First-principles data

In experiments on InP (F-43m) at ambient pressure, the electron mass is 0.077 m_e (at Γ). According to WC, cubic indium phosphide in #216 (at 6 GPa) has an electron effective mass of 0.07 m_e. At the LDA level, rhombohedral sodium indate in #166 shows a volume of 11.9 Å³/atom. When SrS (NaCl structure, Fm-3m) at ambient pressure is measured, the smallest direct gap is 4.83 eV (2 K, at X). At the HSE06@PBE level, rock-salt SrS in Fm-3m (at 4 GPa) shows a calculated smallest direct gap of 3.834 eV. Measurements on unstrained TaC (Fm-3m) find a volume of 11.04 Å³/atom (diffraction). At the r²SCAN level, cubic tantalum carbide (+0.5% equibiaxial strain in (001)) shows a volume of 11.2 Å³/atom. In experiments on AgBr (Fm-3m), the volume is 24.07 Å³/atom (diffraction). According to PBEsol, rock-salt AgBr in Fm-3m has a volume of 22.8 Å³/atom. At the PET-OMAD-S (machine-learned potential) level, tetragonal TiTaNbC3 in #107 shows a formation energy of -0.80 eV/atom. At the PBEsol level, LaYO3 in P-6m2 shows an elastic constant C33 of 326.4 GPa, an elastic constant C44 of 29.59 GPa, a Poisson's ratio (Hill average) of 0.343, a longitudinal speed of sound in a polycrystal of 5.879 km/s, a transverse speed of sound in a polycrystal of 2.873 km/s and an elastic Debye temperature of 352.4 K. According to PBEsol, orthorhombic VPd2 in #71 has a density of states within about 0.2 eV of the Fermi level of 0.818 states/eV per atom, a mean Fermi velocity of 4.050 10⁵ m/s, a shear modulus (Hill average) of 91.99 GPa, a Young's modulus (Hill average) of 242.9 GPa, a Poisson's ratio (Hill average) of 0.320 and a longitudinal speed of sound in a polycrystal of 5.745 km/s. At the PBEsol level, tetragonal InAl2P2As in #119 (-1.5% equibiaxial strain in (001)) shows a lowest optical phonon at the zone centre (negative if imaginary) of 76.56 cm⁻¹, a mean lattice thermal conductivity at 300 K of 24.82 W/(m K), a lattice thermal conductivity across the c axis at 300 K of 28.56 W/(m K) and a mean lattice thermal conductivity at 300 K with a single isotope of each element of 24.88 W/(m K). At the PBEsol level, B3N2P in I-4m2 (+2% biaxial strain in the (100) plane, other dimensions held) shows a calculated band gap of 0.95 eV. According to bond-order (force field), zinc-blende CdTe in F-43m (+0.5% biaxial strain in the (001) plane) has an energy relative to the unstrained cell of 0.254 meV/atom and a mean in-plane stress, positive in tension of 0.238 GPa. According to PET-OMAD-S (machine-learned potential), NbRuSb half-Heusler has a bulk modulus of 167 GPa. According to revPBE, 2H-silver (under uniaxial strain of +2% in the [1-100] direction) has a lowest optical phonon at the zone centre (negative if imaginary) of 61.03 cm⁻¹. According to PBEsol+SOC, antiperovskite Ti3InC has a density of states within about 0.2 eV of the Fermi level of 0.675 states/eV per atom. When Nb (Im-3m) is measured, the shear modulus is 37.5 GPa (bcc, polycrystal, 298 K, commercial purity), the Young's modulus is 105 GPa (293 K, isotropic aggregate), the C11 is 247 GPa (single crystal, 300 K), the C12 is 135 GPa (single crystal, 300 K), the C44 is 28.7 GPa (single crystal, 300 K) and the Poisson's ratio is 0.397 (bcc, 298 K). At the PBEsol level, body-centered cubic niobium shows a shear modulus (Hill average) of 31.55 GPa, a Young's modulus (Hill average) of 89.53 GPa, an elastic constant C11 of 269.3 GPa, an elastic constant C12 of 140.5 GPa, an elastic constant C44 of 18.71 GPa and a Poisson's ratio (Hill average) of 0.419. At the LDA level, trigonal Au2AgIn in #156 (remark: doubtful) shows a density of states within about 0.2 eV of the Fermi level of 0.231 states/eV per atom. At the PET-MAD-S 1.6 (machine-learned potential) level, rhombohedral ordered Sc0.5In0.5N in #160 shows a volume of 15.1 Å³/atom. At the PBE+rVV10L level, WGeSi in I4mm shows a resistivity times mean free path, ρλ (in the basal plane) of 50.99 10⁻¹⁶ Ω m² and a resistivity times mean free path, ρλ (along c) of 35.75 10⁻¹⁶ Ω m². When CdSe (P63mc) is measured, the volume is 28.05 Å³/atom (diffraction). According to PBE, zinc-blende CdSe in F-43m has a volume of 29.4 Å³/atom. At the PBEsol level, PtAg in R-3m (on the lattice of PtCu) shows a resistivity at 300 K of 2.0 μΩ cm. At the PBE level, hexagonal ordered Sc0.75Al0.25N in #187 shows a calculated smallest direct gap of 1.695 eV. According to PBEsol, rhombohedral RbO3Cl in #160 has a bulk modulus of 17 GPa. Experiment gives Li (Im-3m) a bulk modulus of 11.1 GPa (293 K). At the PBEsol level, Li in Fm-3m shows a bulk modulus of 14 GPa. According to PBEsol, rhombohedral ordered In0.5Ga0.5N in #166 (under uniaxial strain of +1% in the [0001] direction) has a volume of 11.0 Å³/atom. Experiment gives YB2 (P6/mmm) a volume of 11.98 Å³/atom (diffraction). According to LAK, AlB2-type YB2 in P6/mmm has a volume of 12.3 Å³/atom. According to PBEsol, HfZr3N4 in P-6m2 has a formation energy of -1.88 eV/atom. According to PBEsol, orthorhombic ordered Nb0.5Ta0.5W in #35 has a lowest optical phonon at the zone centre (negative if imaginary) of 89.66 cm⁻¹, an electron-phonon coupling constant λ of 0.353 and an electrons' mean free path at 300 K of 11.08 nm. According to r²SCAN, C15 LaNi2 in #227 has an electron-phonon coupling constant λ of 0.364 and an electrons' mean free path at 300 K of 4.910 nm. At the PET-OMAD-S+D3(BJ) (machine-learned potential) level, hexagonal KSnP in #186 shows a shear modulus (Hill average) of 18.57 GPa, a Young's modulus (Hill average) of 47.20 GPa, an elastic constant C11 of 61.26 GPa, an elastic constant C12 of 25.01 GPa, an elastic constant C13 of 23.62 GPa and an elastic constant C33 of 45.16 GPa. According to WC, GaAlBAs3 in P3m1 (+2% biaxial strain in the (11-20) plane) has a calculated band gap of 0.00 eV. At the r²SCAN level, cubic ordered Al0.25In0.75 in #221 (remark: doubtful: it includes the strain energy of another functional's geometry) shows an energy of mixing from Al and In in the Fm-3m structure of 138.3 meV/atom. In the lab, Al (Fm-3m) shows a shear modulus of 25 GPa, a Young's modulus of 70 GPa (fcc), a C11 of 108.2 GPa (single crystal, 293 K, isothermal) and a C12 of 62 GPa (fcc). According to PBEsol, fcc aluminum has a density of states within about 0.2 eV of the Fermi level of 0.391 states/eV per atom, a mean Fermi velocity of 14.95 10⁵ m/s, a shear modulus (Hill average) of 34.63 GPa, a Young's modulus (Hill average) of 91.21 GPa, an elastic constant C11 of 122.0 GPa and an elastic constant C12 of 63.50 GPa.